First-principles data

Compound & Symmetry & measured & Theory & Result \\
\hline
O3-sodium nickel oxide & R-3m, no. 166 & NaNiO2 (monoclinic Jahn-Teller distorted layered structure, C2/m): ordered moment = 1 μB (powder, for Ni, neutron diffraction) & RPBE & density of states within about 0.2 eV of the Fermi level 0.538 states/eV per atom; mean Fermi velocity 1.345 10⁵ m/s; spin polarisation near the Fermi level 100 %; largest spin moment on one atom 0.786 μB \\
Nb$_4$VN$_5$ & I4/m, no. 87 & - & DFT (r2SCAN) & density of states within about 0.2 eV of the Fermi level 0.446 states/eV per atom; spin polarisation near the Fermi level 26.79 %; largest spin moment on one atom 1.745 μB \\